Benchmark for half-Heusler GdNiBi

### Lattice constant a
| source | value | notes |
|---|---|---|
| expt. | 6.433 Å | polycrystal, powder X-ray diffraction |
| PBEsol | 6.427 Å | calculated |